DFT results

Experimentally, C (Fd-3m) has a band gap of 5.4 eV (diamond, 0 K). We ran PBE0 on C (Fd-3m) and found that its calculated band gap E_g is 6.07 eV.

We ran GW (G0W0 from PBE) on NaNCSe (R3m, #160) and found that its calculated band gap E_g is 5.46 eV.

Experimentally, CuAl (body-centered orthorhombic) has a band gap of 0 eV (metallic, no gap). When CuAl (P-6m2, #187) is calculated with optB88-vdW, the calculated band gap E_g is 0.00 eV.

As measured, unstrained BAs (cubic, F-43m) has a band gap of 1.81 eV. When cubic boron arsenide (-2.25% uniaxial strain along [110]) is calculated with HSE06@PBE, the calculated band gap E_g is 1.56 eV.

When unstrained LiZnP (F-43m) is measured, the band gap is 2.04 eV (direct). When LiZnP (F-43m) (-1% uniaxial strain along [001]) is calculated with GW (G0W0 from PBEsol), the calculated band gap E_g is 1.68 eV.

When ordered Sn0.5Ge0.5Se2 (I-4, #82) is calculated with DFT-PBEsol, the calculated band gap E_g is 1.14 eV.

When GaAlN2 (P3m1) (-1.2% biaxial strain in the (0001) plane) is calculated with HSE06@PBE, the calculated band gap E_g is 4.27 eV.

When tetragonal potassium bifluoride is calculated with HSE06@PBE, the calculated band gap E_g is 9.46 eV.

Measurements on unstrained CoAl (Pm-3m) find a band gap of 0 eV (metallic, no gap). When B2 cobalt aluminide (+0.75% uniaxial strain along [110]) is calculated with BLYP, the calculated band gap E_g is 0.00 eV.

As measured, PbTe (rock salt, Fm-3m) at ambient pressure has a band gap of 0.32 eV (300 K, earlier experiment). We ran WC+SOC on rock-salt lead telluride (at 1 GPa) (remark: doubtful: the gap is so narrow that the bands may be crossed or inverted) and found that its calculated band gap E_g is 0.08 eV.

When ordered InSe0.5S0.5 (R3m, #160) is calculated with HSE06@PBE, the calculated band gap E_g is 1.11 eV.

As measured, CsBr (Pm-3m) has a band gap of 7.3 eV (CsCl type, mostly low-temperature values). We ran r²SCAN+D3(BJ) on CsCl-type cesium bromide and found that its calculated band gap E_g is 5.30 eV.

We ran DFT-PBE on hexagonal rhenium diboride (at 8 GPa) and found that its calculated band gap E_g is 0.00 eV.

We ran DFT-r2SCAN on ScPt2Ga (Fm-3m, #225) and found that its calculated band gap E_g is 0.00 eV.

We ran GW (G0W0 from PBE) on antifluorite lithium telluride (Fm-3m, #225) (at 1.5 GPa) and found that its calculated band gap E_g is 3.54 eV.

We ran DFT-PBE on CaCSe3 (R-3c) and found that its calculated band gap E_g is 1.03 eV.

In the lab, LiO (P63/mmc) shows an optical gap of 3.0 eV (powder, 295 K, UV/Vis diffuse reflectance). When hexagonal lithium peroxide (P63/mmc, #194) is calculated with GW (G0W0 from PBE), the calculated band gap E_g is 5.31 eV.

We ran HSE06+D3(BJ) on B4As3N (P-43m) and found that its calculated band gap E_g is 0.91 eV.

Experiment gives LiF (Fm-3m) at ambient pressure a band gap of 14.0 eV. When LiF (Fm-3m) (at 4.5 GPa) is calculated with DFT-r2SCAN, the calculated band gap E_g is 11.14 eV.

Experimentally, NaBr (NaCl structure, Fm-3m) at ambient pressure has a band gap of 7.5 eV. When rock-salt NaBr (Fm-3m) (at 2 GPa) is calculated with GW (G0W0 from PBE), the calculated band gap E_g is 6.89 eV.

As measured, GaAs0.25P0.75 (alloy, F-43m) has a band gap of 2.12 eV (300 K, indirect, single-crystal epitaxial film, optical measurement). When ordered GaAs0.25P0.75 (P-43m, #215) is calculated with HSE06@PBE, the calculated band gap E_g is 1.91 eV.

When Al2Sn (Fm-3m, #225) is calculated with r²SCAN+D3(BJ)-ATM, the calculated band gap E_g is 0.00 eV.

When Li5Mg3 (Cmmm, #65) is calculated with revPBE, the calculated band gap E_g is 0.00 eV.

We ran GLLB-SC on ordered In0.75Al0.25As (P-4m2, #115) and found that its calculated band gap E_g is 0.70 eV.

In experiments on unstrained SiC (3C, F-43m), the band gap is 2.36 eV (300 K). When zinc-blende silicon carbide (+3% uniaxial strain along [111]) is calculated with GW (G0W0 from PBE), the calculated band gap E_g is 2.10 eV.

When Ru2IrNi (P3m1, #156) is calculated with DFT-PBE, the calculated band gap E_g is 0.00 eV.

We ran WC on rhombohedral potassium niobate and found that its calculated band gap E_g is 2.13 eV.

When NbMo (P21/m, #11) is calculated with RPBE, the calculated band gap E_g is 0.00 eV.

When LiRhAl2 (Fm-3m, #225) (on the lattice of LiRhGa2) is calculated with rSCAN, the calculated band gap E_g is 0.00 eV.

As measured, unstrained MgO (rock-salt, Fm-3m) has a band gap of 8.0 eV (approximate value). We ran HSE06@PBE on MgO (Fm-3m) (+1.12% shear strain between [001] and [110]) and found that its calculated band gap E_g is 6.42 eV.

We ran DFT-r2SCAN on CuRu3Al2 (P-3m1, #164) (on the lattice of NbRu3Al2) and found that its calculated band gap E_g is 0.00 eV.

In the lab, In0.5Ga0.5N (alloy, wurtzite, P63mc) shows a band gap of 1.75 eV (film, 295 K, optical absorption). When ordered In0.5Ga0.5N (R3m, #160) (-1.5% uniaxial strain along [0001]) is calculated with DFT-PBE, the calculated band gap E_g is 0.33 eV.